DFT results

Task: estimate the PBEsol+D3(BJ) result for ordered Cd0.6Hg0.4Se0.2Te0.8 (11-20) in R3m (4.5 Å film).
Answer: electron affinity 3.46 eV

Task: estimate the DFT-PBEsol result for a neutral bismuth-site vacancy in a sheet of NiBi2F8 (33-atom cell) (remark: doubtful).
Answer: electron affinity 7.64 eV

Q: What does DFT-HSE06 give for chromium substituting for silicon in Ag2ZnSiO4 in Pc (1 in 4)?
A: The substitution energy is 3.50 eV.

Q: What does r²SCAN+SOC give for CaPdCuGa in R3m?
A: The density of states within about 0.2 eV of the Fermi level is 0.440 states/eV per atom and the mean Fermi velocity is 7.494 10⁵ m/s.

Task: estimate the PBEsol+DMFT result for HfZrTiPtAu2Al3 in Pm.
Answer: largest lasting moment of a d shell in the paramagnet 0.154 μB, largest instantaneous moment of a d shell 1.615 μB and mass enhancement of the quasiparticles 1.079

Task: estimate the DFT-HSE06 result for BeCd2SeTe2 (010) in Imm2 (8.5 Å film).
Answer: calculated band gap 2.01 eV

Q: What does DFT-HSE06 give for Fe3Ge in Pm-3m?
A: The density of states within about 0.4 eV of the Fermi level is 0.386 states/eV per atom and the largest spin moment on one atom is 3.018 μB.
Experimentally, Fe3Ge (Pm-3m) has an ordered moment of 2.2 μB (for Fe, magnetization and Mossbauer spectroscopy).

Task: estimate the SCAN+rVV10 result for a neutral silicon-on-iron antisite in MnFeSi2 in P4/mmm (32-atom cell, from the pure elements) (remark: doubtful: it includes the strain energy of another functional's geometry).
Answer: formation energy 2.35 eV

Q: What does DFT-HSE06 give for CaAg4P2 (001) in P4_2/mnm (10.2 Å film)?
A: The calculated band gap is 0.00 eV.

Task: estimate the DFT-r2SCAN result for TaWMo2 in P4/mmm.
Answer: density of states within about 0.4 eV of the Fermi level 0.448 states/eV per atom

Task: estimate the PET-OMat-S (machine-learned potential) result for Gd2CoAl4Ge2 (100) in I4/mmm (6.2 Å film).
Answer: surface energy 1.39 J/m²

Q: What does rev-vdW-DF2 give for TiNbC2 in P4/mmm?
A: The density of states within about 0.2 eV of the Fermi level is 0.330 states/eV per atom and the mean Fermi velocity is 6.254 10⁵ m/s.